r2SCAN+D3(BJ)-ATM predicts that neutral Ru on the Rh site (site 1 of 2) in RuRh3Al4 [Pmmm] (32-atom cell, μi = μi(pure element)) has a defect formation energy of 0.7 eV.

hybrid DFT (HSE06) predicts that a S atom occupying a Te lattice site (site 1 of 3) in a sheet of Ta2Te3 (1 of 18 replaced) has a substitution energy of -0.9 eV.

r2SCAN+D3(BJ)-ATM gives a Cl atom occupying a S lattice site (site 1 of 5) in Cd2Zn5S5Te2 [R3m] (1 of 15 replaced) (remark: doubtful) a net spin moment of the cell of 0.333 μB and a largest spin moment on one atom of 0.020 μB.

MS-PBEl gives layered antiperovskite Na4OI2(100) surface (film thickness 4.6 Å) a calculated smallest direct gap of 2.601 eV.

DFT (r2SCAN) gives FePtNi [C2] an energy of formation of -0.2 eV/atom.

DFT (r2SCAN) predicts that a F atom occupying an O lattice site in LaLuCu2O2Se2 [P4mm] (1 of 8 replaced) has a lattice constant a of 3.929 Å, a lattice constant c of 8.766 Å, a mean distance from the doped site to its 4 nearest neighbours of 2.419 Å and a change in volume per atom of -0.258 %.

DFT (LDA) predicts that Ge2Bi2S2Te3 [R3m] has a calculated widest gap near the Fermi level of 0.385 eV and a calculated gap between filled and empty levels of 0.385 eV.

r2SCAN+rVV10 gives BaPtTeO6(11-20) surface [P312] (film thickness 5.3 Å) (remark: doubtful: the cells may differ in a second way, such as a distortion that only some of them made, so their differences needn't come from the stated change) a surface energy of 1.4 J/m2.

hybrid DFT (HSE06) gives a neutral P vacancy (site 1 of 2) in Ga5AlP2As4 [Pmm2] (24-atom cell, from the pure elements) (remark: doubtful: it includes the strain energy of another functional's geometry) a defect formation energy of 3.3 eV.

r2SCAN50+SOC predicts that CsTlCdTiO4 [I-4] (remark: doubtful: it includes the strain energy of another functional's geometry) has an energy of mixing from Cs2CdTiO4 and Tl2CdTiO4 in the I-4 structure of -1.170 meV/atom.

DFT (LDA) predicts that CdSnGe2O6(001) surface [C2/c] (film thickness 5.3 Å) has an electron affinity of 4.2 eV.

HISS predicts that a Te atom occupying a Lu lattice site in fergusonite lutetium orthotantalate [C2/c] (1 of 4 replaced) has a calculated widest gap near the Fermi level of 3.346 eV, a calculated gap between filled and empty levels of 1.354 eV, a net spin moment of the cell of 1 μB and a largest spin moment on one atom of 0.253 μB.

DFT (r2SCAN) gives Ti5Ta [P2/m] a lattice constant a of 4.109 Å, a lattice constant b of 4.110 Å, a lattice constant c of 6.533 Å, a density of 6.661 g/cm³, a mean distance to the nearest neighbour of 2.896 Å and a mean distance from Ta to its 12 nearest neighbours of 2.920 Å.

WC gives Nb3Mo3PbGe [R3] a calculated band gap of 0.0 eV.

hybrid DFT (HSE06) predicts that V7Ru(100) surface [I4/mmm] (film thickness 4.2 Å) (remark: doubtful: it includes the strain energy of another functional's geometry) has a surface energy of 3.0 J/m2.

DD-r2SCANH gives CdZnSe2 [I-42d] a calculated widest gap near the Fermi level of 2.220 eV and a calculated gap between filled and empty levels of 2.220 eV. Measurements on CdZnSe2 (alloy, F-43m) find a band gap of 2.1 eV (experimental value quoted from Adachi's 2009 compilation).

DFT (r2SCAN) predicts that a neutral Pd vacancy (site 3 of 4) in Pd9Cu2Bi [P4/mmm] (24-atom cell, μi = μi(pure element)) has a defect formation energy of 1.2 eV.

TASK predicts that a (0001)-oriented film of La2Pd6P (slab thickness of about 11 Å, indexed in the ordered cell, Pd atoms nearest the surface replaced with Pt) (remark: doubtful) has a density of states within about 0.2 eV of the Fermi level of 0.447 states/eV per atom.

DFT (PBEsol) predicts that a neutral Ba vacancy in BaCaZn2Sn2 [P-3m1] (24-atom simulation cell) (remark: doubtful: it relaxed to a cell whose proportions differ from the given one's by over 8%) has a density of states within about 0.4 eV of the Fermi level of 0.346 states/eV per atom.

hybrid DFT (HSE06) predicts that neutral Pt on the S site (site 1 of 4) in a sheet of SnPt3S8 (36-atom simulation cell) (remark: doubtful) has an ionization energy of 6.8 eV.

MACE-MPA-0 (machine-learned potential) gives MnCo2Zn [Fm-3m] a volume of 12 Å³/atom.

hybrid DFT (HSE06) predicts that Al substituting for B (3-fold site) in LaB3O6 [C2/c] (1 in 12) has a lattice constant a of 10.02 Å, a lattice constant b of 8.226 Å, a lattice constant c of 6.552 Å, a mean distance from the doped site to its 3 nearest neighbours of 1.710 Å and a change in volume per atom of 2.117 %.

GW (G0W0@HSE06) gives a Se atom occupying an O lattice site (2-fold site) in CoVO4 [Cmcm] (1 of 24 replaced) a calculated widest gap near the Fermi level of 2.522 eV and a calculated gap between filled and empty levels of 2.522 eV.

LAK predicts that Sc3HfPt12 [P4/mmm] has a density of states within about 0.4 eV of the Fermi level of 0.517 states/eV per atom.

BLYP predicts that La2PdZn [P2_1/m] (remark: doubtful: it includes the strain energy of another functional's geometry) has an energy of formation of -0.6 eV/atom.

CAM-B3LYP predicts that Ga8S8TeSe3 [Pmm2] (remark: doubtful: it includes the strain energy of another functional's geometry) has an energy of mixing from Ga2S2Te and Ga2S2Se in the I41md structure of 4.125 meV/atom.

hybrid DFT (HSE06) predicts that the neutral Sb self-interstitial in Zr3Pd4Sb4 [I-42m] (33-atom simulation cell) has a calculated widest gap near the Fermi level of 0.691 eV and a calculated gap between filled and empty levels of 0.000 eV.

hybrid DFT (HSE06) predicts that a neutral Se vacancy (site 1 of 2) in Cd2ZnS2Se [Cm] (24-atom cell) has a calculated widest gap near the Fermi level of 1.791 eV and a calculated gap between filled and empty levels of 1.791 eV.

hybrid DFT (HSE06) predicts that BaIr(11-20) surface [P6_3/mmc] (film thickness 7.9 Å) has a calculated band gap of 0.0 eV.

r2SCAN+rVV10 predicts that a 2D form of TaCo2Te3 [P2_1/m] (2-layer) has a cleavage energy of 0.4 J/m2.

v2-sregTM gives YNiSn [P31m] a density of states within about 0.4 eV of the Fermi level of 0.451 states/eV per atom.

DFT (r2SCAN) gives a neutral Mn vacancy in HgMnF6 [R-3] (32-atom simulation cell) a largest spin moment on one atom of 2.517 μB.